Calculated properties

Within GGA-PBEsol, CsNa2TaS4 (I-42m) is found to have a volume of 28.7 Å^3/atom.
Ga₃AlN₄ (#215) was studied in MACE-MPA-0 (machine-learned potential), where its volume equals 11.4 Å^3/atom.
Within HSE, YInSe₂ (#160) is found to have a volume of 28.9 Å^3/atom.
Nb3MoRu2 (Cmmm) (-0.75% biaxial strain in the (001) plane) was studied in r²SCAN, where its volume equals 15.9 Å^3/atom.
Pb3HgSTe3 (R3m) was studied in HSE, where its volume equals 30.8 Å^3/atom.
Within MACE-MPA-0 (machine-learned potential), monoclinic ZrO₂ (#14) is found to have a volume of 12.3 Å^3/atom. Experiment gives it a volume of 11.73 Å³/atom (298 K, diffraction).
AuGe (#194) was studied in vdW-DF3-opt1, where its volume equals 19.6 Å^3/atom.
B33 NiTi (under biaxial strain of -0.5% in the (001) plane) was studied in HSE, where its volume equals 13.4 Å^3/atom. Experimentally, unstrained NiTi (P21/m) has a volume of 13.73 Å³/atom (diffraction).
Zr4C2SbP (P-6m2) was studied in PET-OMat-S (machine-learned potential), where its volume equals 16.9 Å^3/atom.
Within GGA-PBEsol, Mn₂Ge (#194) (under biaxial strain of -0.5% in the (0001) plane) is found to have a volume of 12.0 Å^3/atom.
B1-MoN was studied in vdW-DF-cx, where its volume equals 10.1 Å^3/atom. As measured, MoN (P63mc) has a volume of 10.01 Å³/atom (diffraction).
Within LDA, AgCNS (C2/c) (at 12 GPa) is found to have a volume of 12.9 Å^3/atom. Experiment gives AgCNS (C2/c) at ambient pressure a volume of 17.71 Å³/atom (diffraction).